Simulation summary

We ran r²SCAN+rVV10 on K3Au3As2 (space group R-3m) and found that its bulk elastic modulus is 29 GPa. We ran DFT (r2SCAN) on the omega-phase Zr (112̄1) surface and found that its surface energy per unit area is 1.9 J m⁻². As measured, Zr (α (hcp), P63/mmc) has a mean surface energy of 1.9 J/m². We ran DFT (r2SCAN) on Ba2 Be1 N2 (space group I4/mmm, tetragonal) and found that its mass density is 5.06 g/cm^3, its energy above the convex hull of competing phases is 30 meV/atom and its crystal binding energy relative to isolated atoms is 4.35 eV atom⁻¹. We ran DFT (r2SCAN) on ordered RhIn₀.₇₅Al₀.₂₅ (space group P4/mmm, tetragonal) and found that its average volume per atom is 16 Å³ per atom. We ran the RPA on the spins' coupling (on r²SCAN+U's orbitals) on calcite-type VBO₃ (remark: too small to rank the orders) and found that its energy of antiparallel relative to parallel spins in the random phase approximation is 3 meV per magnetic atom. We ran DFT (r2SCAN) on Co1 Ni2 Ta1 (space group Pmmn, orthorhombic) and found that its bulk elastic modulus is 231 GPa. We ran DFT (r2SCAN) on Mg1 O3 Pt1 (space group R3c, rhombohedral) and found that its magnetic moment per atom is 0.0 μ_B/atom. When the hexagonal HfRuP (101̄1) surface is calculated with DFT (r2SCAN), the surface energy per unit area is 2.1 J m⁻². We ran r²SCAN+DMFT at 600 K with a fixed double counting, paramagnetic on N1 Pt1 V2 (space group P6₃/mmc, hexagonal) and found that its DMFT gap in the paramagnetic phase is 0.0 eV, its ratio of the DMFT effective mass to the band mass is 1.20, its γ per formula unit (DMFT) is 7.5 mJ/(mol K²), its largest instantaneous local magnetic moment along one axis from DMFT is 1.79 μB and its largest screened local moment along one axis from paramagnetic DMFT is 0.13 μB. We ran DFT (r2SCAN) on In1 Ni3 Sn2 (space group P6/mmm, hexagonal) and found that its average volume per atom is 17 Å³ per atom. When Bi2 Cu1 O4 (space group P4/ncc, tetragonal) is calculated with r²SCAN+U+rVV10, the ΔHf is -1.2 eV atom⁻¹. When Cs2PaSe3 (space group Cmcm) is calculated with DFT (r2SCAN), the mass density is 4.80 g/cm^3, the energy above the convex hull of competing phases is 43 meV/atom and the crystal binding energy relative to isolated atoms is 4.13 eV atom⁻¹. When I6 Pd1 Se2 (space group P1̄, triclinic) is calculated with optB86b-vdW, the ΔHf is -0.1 eV atom⁻¹. We ran DFT (r2SCAN) on Ni1 P1 Ti1 (space group Pnma, orthorhombic) and found that its bulk elastic modulus is 205 GPa. We ran r²SCAN+rVV10 on the Na1 Nb1 S6 (110) surface (space group Cc, monoclinic) and found that its surface energy per unit area is 0.2 J m⁻². We ran DD-r²SCANH with spin-orbit coupling on AuCl (space group I41/amd) and found that its minimum direct energy gap less the fundamental gap with the dielectric-dependent hybrid DD-r²SCANH is 0.00 eV. When Cu3 S2 Se2 V1 (space group Cmm2, orthorhombic) is calculated with hybrid DFT (HSE06), the theoretical electronic band gap is 1.8 eV. When KMgH3 (space group Pm-3m) is calculated with DFT (r2SCAN), the bulk elastic modulus is 38 GPa. We ran hybrid DFT (HSE06) on orthorhombic HoCrO₃ (remark: 4f levels left out) and found that its theoretical minimum direct band gap is 4.51 eV. As measured, it has a band gap of 3.26 eV (orthorhombic GdFeO3-type perovskite, powder, 300 K, UV-Vis-NIR absorption). We ran hybrid DFT (HSE06) on Al1 In2 N3 (space group Cmc2₁, orthorhombic) and found that its theoretical minimum direct band gap is 2.06 eV and its theoretical band gap including spin-orbit coupling is 2.06 eV. When Mn1 O3 Ti1 (space group Pnma, orthorhombic) is calculated with r²SCAN, by a search for non-collinear orders, the net magnetic moment (non-collinear calculation) is 0.00 μB per formula unit. We ran hybrid DFT (HSE06) on Au1 Li1 S1 (space group Fddd, orthorhombic) and found that its theoretical electronic band gap is 2.2 eV. We ran vdW-DF3-opt2 on O3 Pd1 Se1 (space group P2₁/m, monoclinic) and found that its mass density is 5.16 g/cm^3 and its energy above the convex hull of competing phases is 4 meV/atom. We ran r²SCAN+U on Li2Ni3F8 (space group P4332) and found that its mass density is 3.89 g/cm^3 and its energy above the convex hull of competing phases is 38 meV/atom.